First-principles data

Task: estimate the hybrid DFT (HSE06) result for Cs7(CN)I6 (space group R3, No. 146).
Answer: theoretical direct gap E_g^dir 5.13 eV

Q: What does hybrid DFT (HSE06) give for BaCa2P2 (space group P-3m1)?
A: The theoretical direct gap E_g^dir is 2.25 eV.

Task: estimate the r2SCAN+U result for KBaLaTi2ReO9 (space group P3m1, No. 156).
Answer: theoretical direct gap E_g^dir 0.62 eV

Q: What does r2SCAN+U give for Li2Mn2GeO5 (space group Cmc21, No. 36)?
A: The theoretical direct gap E_g^dir is 1.43 eV.

Q: What does r2SCAN+rVV10 give for MgIn2SnO6 (space group Pcca)?
A: The theoretical direct gap E_g^dir is 2.30 eV.

Q: What does hybrid DFT (HSE06) give for ordered Cr2Se0.5S2.5 (space group P1, No. 1)?
A: The theoretical direct gap E_g^dir is 1.29 eV.

Task: estimate the DFT (r2SCAN) result for the strontium tungsten telluride Sr3WTe5 (space group I-4, No. 82).
Answer: theoretical direct gap E_g^dir 0.94 eV

Task: estimate the hybrid DFT (HSE06) result for AlB2O4(OH) (space group P21/c, No. 14).
Answer: theoretical direct gap E_g^dir 8.28 eV

Task: estimate the hybrid DFT (HSE06) result for the copper vanadium oxide Cu2VO5 (space group Pnnm, No. 58).
Answer: theoretical direct gap E_g^dir 2.00 eV and calculated density 4.00 g/cm³

Task: estimate the hybrid DFT (HSE06) result for Ca2Mg2Cd2NiO7 (space group R-3m, No. 166).
Answer: theoretical direct gap E_g^dir 2.64 eV

Task: estimate the hybrid DFT (HSE06) result for CrTeAt (space group I41md).
Answer: theoretical direct gap E_g^dir 1.06 eV

Task: estimate the hybrid DFT (HSE06) result for Ba2Mn2ZnAs2Te2 (space group P-4m2, No. 115).
Answer: theoretical direct gap E_g^dir 1.26 eV and bandgap calculated with spin–orbit coupling (SOC) 1.16 eV

Task: estimate the PBE0 result for Li6Mn2ON2S (space group Pc, No. 7).
Answer: theoretical direct gap E_g^dir 2.75 eV and calculated density 2.71 g/cm³

Q: What does r2SCANh give for TeO2F2 (space group P21/c, No. 14)?
A: The theoretical direct gap E_g^dir is 4.01 eV, the calculated density is 5.06 g/cm³ and the energy above the lowest-energy combination of other phases is -5 meV per atom.

Q: What does DFT (r2SCAN) give for SrCaAgF5 (space group Pmmn)?
A: The theoretical direct gap E_g^dir is 1.16 eV.

Q: What does hybrid DFT (HSE06) give for FeCN3H6S2 (space group C2/m, No. 12)?
A: The theoretical direct gap E_g^dir is 3.00 eV.

Task: estimate the DFT (r2SCAN) result for Y2In3N5 (space group R3m).
Answer: theoretical direct gap E_g^dir 0.62 eV

Q: What does r2SCAN+rVV10 give for CuZnCoFeS4 (space group P2, No. 3)?
A: The theoretical direct gap E_g^dir is 0.71 eV.

Task: estimate the hybrid DFT (HSE06) result for AgSbTeS (space group Pnma, No. 62).
Answer: theoretical direct gap E_g^dir 1.70 eV and bandgap calculated with spin–orbit coupling (SOC) 1.54 eV

Task: estimate the hybrid DFT (HSE06) result for the sodium cobalt hydride NaCoH4 (space group P4/mmm, No. 123).
Answer: theoretical direct gap E_g^dir 0.49 eV

Task: estimate the DFT (r2SCAN) result for the bismuth oxide Bi2O3 (space group R3m, No. 160).
Answer: theoretical direct gap E_g^dir 3.07 eV
When Bi2O3 (β, tetragonal, P-421c) is measured, the band gap is 2.58 eV.

Task: estimate the hybrid DFT (HSE06) result for Ac6OsO12 (space group R-3).
Answer: theoretical direct gap E_g^dir 1.54 eV

Task: estimate the DFT (r2SCAN) result for the manganese beryllium silicide Mn2BeSi3 (space group P4mm, No. 99).
Answer: theoretical direct gap E_g^dir 1.08 eV

Q: What does hybrid DFT (HSE06) give for AlN (space group Fm-3m)?
A: The theoretical direct gap E_g^dir is 7.26 eV.
In experiments on AlN (F-43m), the smallest direct gap is 5.93 eV (film, spectroscopic ellipsometry).